compound	symmetry	case	method	remark	result	experimental value
CdPtW	#129	-1.5% biaxial strain in the (001) plane	DFT-PBEsol	-	lowest zone-centre optic mode frequency (negative when imaginary) 34.67 cm⁻¹	-
Sr2CrNbO6	C2/m	+1% uniaxial strain along [010]	DFT (r2SCAN)	not the ground state; without LO-TO splitting	highest Γ-point phonon frequency 824 cm⁻¹	-
TiS3	Cmcm	+1.5% biaxial strain in the (010) plane	HSE06+D3(BJ)	-	mean atomic volume 17.9 Å³/atom	unstrained TiS3 (P21/m): volume 18.12 Å³/atom (293 K, diffraction)
ordered Mg0.2Cd0.4Hg0.4Se	#119	-3.6% uniaxial strain along [110], other dimensions held	DFT-PBEsol	doubtful: the gap is so narrow that the bands may be crossed or inverted	calculated smallest direct gap 0.068 eV	-